Computed values

Within PET-OMat-S (machine-learned potential), cubic ZnIr in Pm3̄m is found to have a polycrystalline longitudinal sound velocity of 4.550 km/s, a transverse elastic wave velocity in the polycrystal of 2.348 km/s and an elastic-constant Debye temperature T_D of 325.0 K. tetragonal K₂Ag₂SeTe in P4mm (under uniaxial strain of +0.8% in the [001] direction) was studied in PET-OMat-S+D3(BJ) (machine-learned potential), where its elastic strain energy equals 0.208 meV/atom and its longitudinal stress in uniaxial tension (+) or compression (−) equals 0.305 GPa. rhombohedral Mn₄Co₁₁Ge₅ in R3̄m was studied in PBE, where its formation enthalpy equals -0.21 eV atom⁻¹. Within PBEsol, orthorhombic CrVO4 in Cmcm (+2.4% biaxial strain in the (010) plane, other dimensions held) (remark: not the ground state) is found to have an average nearest-neighbor distance ⟨d_NN⟩ of 1.759 angstrom, a shortest O–neighbor distance in the first coordination shell of 1.665 angstrom and a distance from oxygen to the furthest atom in its first coordination sphere of 2.019 angstrom. Within SevenNet-l3i5 (machine-learned potential), cubic AuMn in Pm3̄m (remark: not the ground state) is found to have an atomic volume of 16.8 A^3/atom. Within r2SCAN, trigonal NbSiC₂ in P3̄m1 (remark: doubtful: it includes the strain energy of another functional's geometry) is found to have a formation enthalpy of 0.07 eV atom⁻¹. IrPd2Au3 in C2/m (-2.4% biaxial strain in the (100) plane, other dimensions held) was studied in PBEsol, where its near-Fermi-level density of states (DOS, window half-width ≈ 0.2 eV) equals 0.867 states/eV per atom, its elastic strain energy equals 29.57 meV/atom and its mean in-plane stress (negative in compression) equals -13.23 GPa. tetragonal Ba₂SrPbHf₄O₁₂ in I4/mmm (under uniaxial strain of -1.6% in the [100] direction) was studied in HSE06@PBE, where its calculated electronic band gap equals 5.34 eV. Experimentally, CrO3 (Ama2) has an optical gap of 2.0 eV. orthorhombic CrO₃ in Ama2 was studied in HSE06 (remark: doubtful: the step to a band edge, which was taken from another method's bands, may not hold here), where its calculated electronic band gap equals 3.24 eV. tetragonal BaPbTi₂O₆ in P4/mmm (at 5 gigapascals) was studied in PBEsol (remark: doubtful), where its lowest Γ-point phonon frequency excluding acoustic modes (imaginary reported as negative) equals -96.31 cm-1. rhombohedral K₆NbPSe₈ in R3 was studied in PET-MAD-S 1.6 (machine-learned potential), where its arithmetic mean of the Voigt and Reuss shear moduli equals 4.89 GPa, its polycrystalline Young's modulus (Hill) equals 13.38 GPa, its c11 equals 22.62 GPa, its c12 equals 17.68 GPa, its c13 equals 11.18 GPa and its c33 equals 27.82 GPa. In the lab, unstrained Si3N4 (amorphous) shows an electronic permittivity of 4.2. willemite-II Si₃N₄ (-1.5% isotropic strain within the (111) plane) was studied in r2SCAN, where its relative permittivity ε_r (electronic contribution, averaged over directions) equals 4.380. Within PBE, SnSi4C5 in R3m is found to have a hole eff. mass (directional harmonic avg.) of 0.613 mₑ. In3P2As in P3m1 was studied in GFN1-xTB (tight binding), where its atomic volume equals 27.0 A^3/atom. Within PBE, Ba2TiSnO6 in P4mm (-0.5% biaxial strain in the (001) plane) is found to have a lattice constant a of 5.744 angstrom, a length of lattice vector c of 4.218 angstrom, a volumetric mass density of 6.411 g/cc, an average nearest-neighbor distance ⟨d_NN⟩ of 2.151 angstrom, a shortest Ti–neighbor distance in the first coordination shell of 1.814 angstrom and a distance from titanium to the furthest atom in its first coordination sphere of 1.989 angstrom. In experiments on MgCu2O3 (Pmmn) at ambient pressure, the band gap is 1.0 eV. tetragonal MgCu₂O₃ in P4mm (at 6 gigapascals) was studied in rev-vdW-DF2, where its calculated electronic band gap equals 0.00 eV. Experiment gives unstrained Co0.5Pd0.5 (alloy, Fm-3m) an ordered moment of 1.97 μB (for Co, magnetic diffuse neutron scattering). rhombohedral CoPd in R3̄m (same cell size and shape as CoCu) was studied in PBE, where its near-Fermi-level density of states (DOS, window half-width ≈ 0.2 eV) equals 0.892 states/eV per atom, its Fermi velocity averaged over the Fermi surface equals 4.245 10⁵ m/s, its spin polarization P close to the Fermi level equals -64.53 % and its highest spin magnetic moment among all atomic sites equals 1.773 μB. Within PET-OMAD-S (machine-learned potential), w-BN in P63mc (-0.8% uniaxial strain along [11-20]) is found to have an elastic strain energy of 0.990 meV/atom and a longitudinal stress in uniaxial tension (+) or compression (−) of -6.813 GPa. tetragonal Ba₂SnTaO₆ in P4/mmm was studied in PBE, where its volumetric mass density equals 7.435 g/cc, its average nearest-neighbor distance ⟨d_NN⟩ equals 2.230 angstrom, its lattice constant a equals 4.189 angstrom, its length of lattice vector c equals 8.531 angstrom and its mean distance d_avg of the 6 nearest atoms from the Sn site equals 2.163 angstrom. WVS4 in P-6m2 (-0.5% uniaxial strain along [1-100]) was studied in PBE+D3(BJ), where its calculated electronic band gap equals 0.00 eV. Within PBE, orthorhombic SiGeC₁₄ in Imm2 (-1.5% isotropic strain within the (001) plane) is found to have a mean in-plane stress (negative in compression) of -12.08 GPa. Within PBEsol, InGa2N3 in P63mc is found to have an atomic volume of 12.7 A^3/atom. monoclinic InGaAlP₃ in Cm (at 2 gigapascals) was studied in PBE, where its lattice constant a equals 13.13 angstrom, its b-axis length equals 3.956 angstrom, its length of lattice vector c equals 5.609 angstrom, its volumetric mass density equals 3.836 g/cc, its average nearest-neighbor distance ⟨d_NN⟩ equals 2.389 angstrom and its shortest Ga–neighbor distance in the first coordination shell equals 2.363 angstrom. Within PBE+D3(BJ), rhombohedral PbZnSiS₄ in R3m (-0.5% isotropic strain within the (0001) plane) is found to have an out-of-plane strain normal to (0001) of 0.205 %.